Simulation summary

cinnabar (mercuric sulfide) / rev-vdW-DF2 (remark: without LO-TO splitting) / highest zone-center phonon 322 cm-1 [experiment: highest zone-centre phonon = 342 cm⁻¹ (Raman and infrared spectroscopy)]
Y6Zn4AlGa [C2/m] / DFT (PBEsol) (remark: without LO-TO splitting) / highest zone-center phonon 251 cm-1